Simulation summary

When Al2Te3 (phase not stated) is measured, the band gap is 2.5 eV. When aluminum telluride (I4₁md, no. 109) is calculated with r2SCANh, the computed VBM–CBM gap is 2.46 eV. When Ge₃Cl₄Br₂ (P3̄m1, no. 164) (in the Sn₃Cl₄Br₂ lattice) is calculated with SCAN+rVV10, the computed VBM–CBM gap is 2.24 eV. Experimentally, GeS (Pnma) has a band gap of 1.65 eV. We ran HSE06 on germanium monosulfide (P2₁/m, no. 11) and found that its computed VBM–CBM gap is 0.41 eV. We ran HISS on YSO (C2/m) (Cm order with 54% unlike pairs) and found that its computed VBM–CBM gap is 4.23 eV. We ran HSE06 on silver dicyanamide (Pnma, no. 62) ((100) biaxial strain, ε = -1.2%) and found that its computed VBM–CBM gap is 4.76 eV. We ran HSE06 on cesium potassium sulfide (CsKS) (Pnma, no. 62) (in the RbKS lattice) and found that its computed VBM–CBM gap is 3.73 eV. Experimentally, SrCuO2 (Cmcm) has an optical gap of 1.42 eV (roughly, for light polarised along the Cu–O chains, at 300 K, by optical absorption and photoreflectance, on a single crystal). When strontium copper oxide (SrCuO₂) (Cmcm, no. 63) (-3.6% [001] uniaxial strain, lateral dimensions fixed) is calculated with WC, the computed VBM–CBM gap is 0.00 eV. We ran HSEsol on HgInPTe (R3m) and found that its computed VBM–CBM gap is 0.00 eV. When Au₂HgSiSe₃Te (Cm, no. 8) (in the Ag₂HgSiSe₃Te lattice) is calculated with PBEsol, the computed VBM–CBM gap is 0.00 eV. We ran HSE06 on intermetallic Ca₅Al₄Sn (P4/mmm, no. 123) and found that its computed VBM–CBM gap is 0.00 eV. We ran LDA on Ti2SnHfS8 (P3m1) and found that its computed VBM–CBM gap is 0.23 eV. We ran MS2 on lithium bismuth oxide (LiBiO₂) (P2₁/m, no. 11) and found that its computed VBM–CBM gap is 2.51 eV. When intermetallic ZnNi₅ (P6̄2m, no. 189) (in the MgNi₅ lattice) is calculated with PBEsol+DMFT, the computed VBM–CBM gap is 0.00 eV. We ran vdW-DF-C09 on In₃Al₂P₃Sb₂ (Imm2, no. 44) (+1% uniaxial strain parallel to [100]) and found that its computed VBM–CBM gap is 0.48 eV. We ran HSE06 on intermetallic CoSn₄ (P4/nbm, no. 125) and found that its computed VBM–CBM gap is 0.00 eV. We ran r²SCAN on intermetallic ZrNbMn₂ (I4₁/amd, no. 141) (spin-polarized, FM) and found that its computed VBM–CBM gap is 0.00 eV. When intermetallic LiZrCu₄ (F4̄3m, no. 216) is calculated with BLYP, the computed VBM–CBM gap is 0.00 eV. In experiments on Mn3Ge (phase not stated), the band gap is 0 eV (a metal, no gap). When Mn3Ge (Pm-3m) (spins parallel) is calculated with HSE06, the computed VBM–CBM gap is 0.00 eV. We ran r²SCAN on InBPAs (Pmn2₁, no. 31) and found that its computed VBM–CBM gap is 0.49 eV. When FeC₆Sn₂N₆ (P3̄, no. 147) is calculated with HSE06, the computed VBM–CBM gap is 4.73 eV. We ran HSE06+D3(BJ) on indium telluride (InTe₂) (P6₃/mmc, no. 194) and found that its computed VBM–CBM gap is 0.00 eV. When GaBN₂ (P3m1, no. 156) ((0001) biaxial strain, ε = -1%) is calculated with GW (G0W0@r2SCAN), the computed VBM–CBM gap is 4.91 eV. We ran HSE06 on aluminium chloride (R3̄, no. 148) (in the CoCl₃ lattice) and found that its computed VBM–CBM gap is 6.69 eV. We ran HSE06 on Ag7Zn3 (C2/m) (-1% biaxial strain in the (001) plane) and found that its computed VBM–CBM gap is 0.00 eV.